First-principles data

Formula  Space group  Case  Theory  Result  measured
rhombohedral BiSb  R3m  -  r2SCAN+D4  modulus of rigidity 21 GPa; Young's modulus (Y) 53 GPa  -
tetragonal BaZnSbF  P4/nmm  -  DFT-r2SCAN  cell volume per atom 24.2 A^3/atom  volume = 24.08 Å³/atom (293 K, diffraction)
TmHfN2  P4/mmm  (110) surface  DFT-r2SCAN  surface formation energy 1.40 J/m^2  -
α-Mg2SiO4  -  ion: Cu, by: interstitial, directions: 1  r2SCAN (on a learned potential's structures, which DFT didn't relax again where its forces were small, with any size correction from that potential's own relaxations)  interstitial Cu migration barrier along the lowest-energy path 0.98 eV  -